Computed values

Formula & Symmetry & Theory & Remark & Computed band gap [eV] & measured \\
\hline
B1 K1 S3 Tl2 & P21/m & HSE06 with spin-orbit coupling & - & 1.7 & - \\
Si1 Ta2 V3 & P63/mmc & r²SCAN & - & 0.0 & - \\
Al1 Cu1 S4 Sn1 & P4122 & HSE06 & - & 1.8 & - \\
Ge1 Hf1 O4 & I41/amd & HSE06 & - & 6.3 & - \\
Cu(NH3)2(C2N3)2 & P21/c & rev-vdW-DF2 & - & 1.0 & - \\
O8 Sn1 Ti3 & Immm & an optimally tuned hybrid with spin-orbit coupling & - & 3.5 & - \\
Ca1 O6 Sn1 Ti2 & Amm2 & G0W0 with spin-orbit coupling & - & 3.6 & - \\
Ba1 H6 Ir1 Na1 & F-43m & r²SCAN & - & 3.6 & - \\
K2 O4 Sr1 Zn2 & Pnna & HSE06 & - & 3.8 & - \\
Ga2Te5 & I4/m & HSE06 & - & 1.6 & Ga2Te5 (I4/m): smallest direct gap = 1.36 eV (film, optical absorption corrected for scattering) \\
Ag1 Hg2 In1 Te4 & I-4 & HSE06 & - & 0.5 & - \\
Mg2 Se4 Si1 & I-4 & HSE06 & - & 3.2 & - \\
F7 Y1 Zr1 & P21 & an optimally tuned hybrid with spin-orbit coupling & - & 11.6 & - \\
B1 Cu2 Ga1 S4 & I-4 & HSE06 & - & 3.1 & - \\
AcIr2In2 & I4/mmm & r²SCAN+rVV10 & - & 0.0 & - \\
Na1 Sm1 Te2 & R-3m & HSE06 & 4f levels left out & 1.7 & - \\